First-principles data

According to HSE, the (010) surface of ordered CdS0.6Se0.2Te0.2 [Imm2, orthorhombic] (d_slab = 6.4 Å) has an electron affinity of 3.80 eV.
According to PBEsol+DMFT, the (010) surface of RuSb [Pnma] (3.8 Å film) has a largest lasting moment of a d shell in the paramagnet of 0.251 μB, a largest instantaneous moment of a d shell of 1.520 μB and a mass enhancement of the quasiparticles of 1.316.
According to AM05, the (100) surface of Mg2LaInSi [I4mm, tetragonal] (d_slab = 8.8 Å) has a theoretical band gap of 0.00 eV.
According to HSE, the (100) surface of RaBe2P2 [I4/mmm, tetragonal] (d_slab = 5.6 Å) has a mean distance to the nearest neighbour of 2.369 Å, a distance between the film's outermost nuclei of 3.972 Å and a shortest distance between two atoms of 2.092 Å.
At the PET-MAD-S 1.6 (machine-learned potential) level, TiRuRhZn [P4mm, tetragonal] shows a lowest optical phonon at the zone centre (negative if imaginary) of 125.7 cm⁻¹.
At the r²SCAN level, La2Ni4AgSi3 [P-4m2, tetragonal] shows a density of states within about 0.4 eV of the Fermi level of 0.658 states/eV per atom.
According to r2SCAN+rVV10, Bi3GaS3Se3 [Pm, monoclinic] has a density of 6.381 g/cm³, a mean distance to the nearest neighbour of 2.602 Å, a lattice constant a of 6.902 Å, a lattice constant b of 4.002 Å, a lattice constant c of 10.11 Å and a β of the conventional cell of 106.3 °.
According to HSE, a vanadium atom occupying a tantalum lattice site in Ta2O5 (tantalum pentoxide) [Cmmm, orthorhombic] (substitution level 1/8) has a theoretical widest gap near the Fermi level of 3.307 eV and a theoretical gap between filled and empty levels of 3.307 eV. Experimentally, undoped Ta2O5 (Amm2) has a band gap of 4.0 eV (powder, diffuse reflectance).
At the MS-B86bl level, Cl(O) (next to 3 V) in CaV2O5 [P2_1/m, monoclinic] (substitution level 1/20) shows a net spin moment of the cell of 0.995 μB and a largest spin moment on one atom of 1.698 μB.
According to r²SCAN, neutral V(C) (site 3 of 3) in Zr8C4O [P-4m2, tetragonal] (26-atom cell, μi = μi(pure element)) has a formation energy of 2.76 eV.
According to r²SCAN, Hf2TiVO8 [Imm2] has a volume of 11.3 Å³ per atom.
According to r2SCAN+SOC, the (110) surface of HfRhCuZn [F-43m, cubic] (d_slab = 8.7 Å) has a work function of 4.43 eV.
At the PET-MAD-S 1.6 (machine-learned potential) level, the (110) surface of MgVRu2 [P4/mmm] (6.3 Å film) shows a surface energy of 2.45 J/m².
According to HSE12, the (010) surface of InGaN2 [Pmc21] (11.6 Å film) has an electron affinity of 3.63 eV.
At the N12 level, the (10-10) surface of Cd6Se5Te [P31m, trigonal] (d_slab = 13.1 Å) shows an electron affinity of 4.14 eV.
According to DD-RSH-CAM, Bi(Ti) in geikielite (magnesium titanate) (substitution level 1/8) has a theoretical gap between filled and empty levels of 2.368 eV, a net spin moment of the cell of 1 μB and a largest spin moment on one atom of 0.208 μB.
According to r²SCAN, neutral V(Al) (6-fold site) in Sc3Cu2Al7 [C2/m, monoclinic] (36-atom cell, μi = μi(pure element)) has a formation energy of 1.83 eV.
According to r²SCAN, the (010) surface of La3PdGe3 [Imm2, orthorhombic] (d_slab = 10.8 Å) has a mean distance to the nearest neighbour of 2.791 Å, a distance between the film's outermost nuclei of 8.844 Å and a shortest distance between two atoms of 2.419 Å.
At the r2SCAN-L level, ordered CsMg0.5Zn0.5AgS2 [C222, orthorhombic] shows a volume of 26.9 Å³ per atom.
According to LDA, the (11-20) surface of InGa4NAs4 [R3m] (7.8 Å film) has an electron affinity of 4.36 eV.
According to HLE17, the (11-20) surface of Al2B2P3Sb [R3m] (7.3 Å film) has an ionization potential of 6.21 eV.
At the r²SCAN level, neutral V(Cu) (next to 2 Ag, 5 Al and 5 Cu) in AgCu2Al5 [Cm, monoclinic] (24-atom simulation cell) shows a mean outward shift of the defect site's first shell of neighbours of -0.019 Å and a largest shift of a host atom of 0.111 Å.
At the r²SCAN level, Ba2SrCaP2O [Immm] shows a bulk modulus of 52 GPa.
According to HSE, the (100) surface of In2AlAsSb2 [I-4m2, tetragonal] (d_slab = 4.4 Å) has a theoretical smallest direct gap of 1.561 eV.
According to GGA-PBEsol, Hf2CoNiSi2 [R3m] has a density of states within about 0.4 eV of the Fermi level of 1.025 states/eV per atom, a spin polarisation near the Fermi level of -9.09 % and a largest spin moment on one atom of 0.282 μB.
According to r2SCAN+SOC, Ta6SbAs8P3 [P1, triclinic] (close dopant pair) has a density of states within about 0.4 eV of the Fermi level of 0.132 states/eV per atom.
At the GGA-PBEsol level, a neutral Cu vacancy in TiPt9Cu2 [P4/mmm] (48-atom cell) shows a density of states within about 0.4 eV of the Fermi level of 0.881 states/eV per atom.
According to HLE16, NaLi2BiO4 [Fmmm] has an onset of strong absorption (10 per μm) of 1.730 eV, a reflectance at 589 nm of 18.84 %, a refractive index at 589 nm of 2.354, an extinction coefficient at 589 nm of 0.593, a refractive index at 193 nm of 1.352 and an extinction coefficient at 193 nm of 0.522.
At the PET-OMat-S (machine-learned potential) level, InGaAlSb3 [P3m1, trigonal] shows a formation energy of -0.12 eV per atom.
According to r²SCAN, neutral V(Co) (site 3 of 3) in CrCo7 [P-6m2, hexagonal] (24-atom simulation cell) has a density of states within about 0.4 eV of the Fermi level of 0.948 states/eV per atom, a spin polarisation near the Fermi level of -35.84 %, a net spin moment of the cell of 44.95 μB and a largest spin moment on one atom of 2.959 μB.
According to r²SCAN, LaTa2Si2C [P4/mmm, tetragonal] has a volume of 17.6 Å³ per atom.
According to HSE, the (001) surface of Sn3Ge4 [C2/m, monoclinic] (H-terminated 12.8 Å slab) has a theoretical smallest direct gap of 1.081 eV.